| Formula | Symmetry | Functional | Shear modulus [GPa] | Young's modulus [GPa] | Poisson ratio | Density [g/cm³] | Hydrostatic bulk modulus [GPa] | Universal anisotropy index | experimental value |
|---|---|---|---|---|---|---|---|---|---|
| BaY2Si2O7F2 | P-1 | r²SCAN | 53.6 | 135 | 0.26 | 4.63 | 87.2 | 0.96 | - |
| cobalt difluoride (CoF$_{2}$) | Pbcn, #60 | r²SCAN+U | 36.2 | 97.6 | 0.35 | 4.65 | 104 | 0.87 | CoF2 (P42/mnm): shear modulus 39.2 GPa (single crystal, Voigt-Reuss-Hill average of measured single-crystal constants), density 4.43 g/cm³, bulk modulus 102 GPa; CoF2 (rutile, P42/mnm): Poisson's ratio 0.347 (298 K, Hill average from single-crystal elastic constants, ultrasonic pulse) |
| γ-pearl ash | - | r²SCAN | 13.4 | 35.1 | 0.31 | 2.47 | 25.6 | 2.9 | density 2.43 g/cm³ (298 K) |
| ScHf$_{2}$Fe$_{9}$ | R$\bar{3}$m, #166 | r²SCAN | 83.6 | 212 | 0.27 | 8.90 | 151 | 0.11 | - |
| Sc$_{2}$Rh$_{3}$In$_{2}$ | R$\bar{3}$m, #166 | r²SCAN | 43.1 | 116 | 0.35 | 8.17 | 127 | 0.49 | - |
| VFeB | P$\bar{6}$2m, #189 | r²SCAN | 187 | 448 | 0.20 | 6.86 | 249 | 0.24 | - |
| KLaGeSe4 | P21 | r²SCAN+rVV10 | 13.5 | 33.9 | 0.26 | 4.56 | 22.7 | 0.63 | - |
| Y$_{3}$Rh$_{2}$Au$_{3}$ | P$\bar{6}$2m, #189 | r²SCAN | 37.2 | 100 | 0.35 | 10.7 | 109 | 0.08 | - |